- Zr3TaC2N2 (space group R-3m, no. 166): PET-OMat-S (machine-learned potential) energy of formation -1.34 eV per atom
- ordered Mg0.2Cd0.2Zn0.6O (space group R3m, no. 160): PET-OMat-S+D3(BJ) (machine-learned potential) lowest optical phonon at the zone centre (negative if imaginary) 42.99 cm⁻¹, mean lattice thermal conductivity at 300 K 15.00 W/(m K), lattice thermal conductivity across the c axis at 300 K 19.18 W/(m K), lattice thermal conductivity along the c axis at 300 K 6.641 W/(m K), mean lattice thermal conductivity at 300 K with a single isotope of each element 16.12 W/(m K)
- YAgSe2 (space group P-3m1): GGA-PBEsol volume 22.9 Å³ per atom
- NbRhCo4 (space group F-43m, no. 216): r2SCAN+rVV10 density of states within about 0.4 eV of the Fermi level 0.991 states/eV per atom, spin polarisation near the Fermi level -59.46 %, largest spin moment on one atom 1.895 μB
- Ta2O5 (space group C2/m, no. 12), -2% biaxial strain in the (100) plane: GGA-PBEsol static permittivity 21.4 [experiment: unstrained Ta2O5 (amorphous): static permittivity = 25]
- YCuOS (space group P4/nmm, no. 129): GGA-PBEsol volume 14.6 Å³ per atom
- ordered TlGaS1.5Te0.5 (space group P3m1, no. 156), at 1.5 GPa: rVV10 volume 26.9 Å³ per atom
- ordered Hf1.5Ti0.5CN (space group P4/mmm, no. 123): r²SCAN calculated band gap 0.00 eV
- LuYO4 (space group Cm, no. 8): vdW-DF-cx (remark: doubtful: it includes the strain energy of another functional's geometry) energy of formation -3.20 eV per atom
- ordered CoSbTe0.25Se0.75 (space group R3, no. 146): r²SCAN mean electron mass 1.88 electron masses
- Ag3Co (space group I4/mmm, no. 139): HSE (remark: not the ground state) net moment 0.50 μB per atom
- A15 Ta3Au, -0.5% biaxial strain in the (001) plane: r²SCAN volume 17.6 Å³ per atom [experiment: unstrained Ta3Au (Pm-3n): volume = 17.78 Å³/atom (diffraction)]
- Ba2Zn2Al (space group Immm): r²SCAN lowest optical phonon at the zone centre (negative if imaginary) 52.05 cm⁻¹
- Ca2NI (space group P6_3/mmc, no. 194), +2% biaxial strain in the (10-10) plane: r²SCAN lattice constant c 14.80 Å, density 3.916 g/cm³, mean distance to the nearest neighbour 2.687 Å, shortest distance from Ca to its first shell of neighbours 2.474 Å, longest distance from Ca to its first shell of neighbours 2.536 Å, strain normal to the (10-10) plane -0.961 %
- Hf3Zn (space group Pm-3m): GGA-PBEsol volume 19.2 Å³ per atom
- Sr2CaO3 (space group P-3m1): rSCAN volume 16.0 Å³ per atom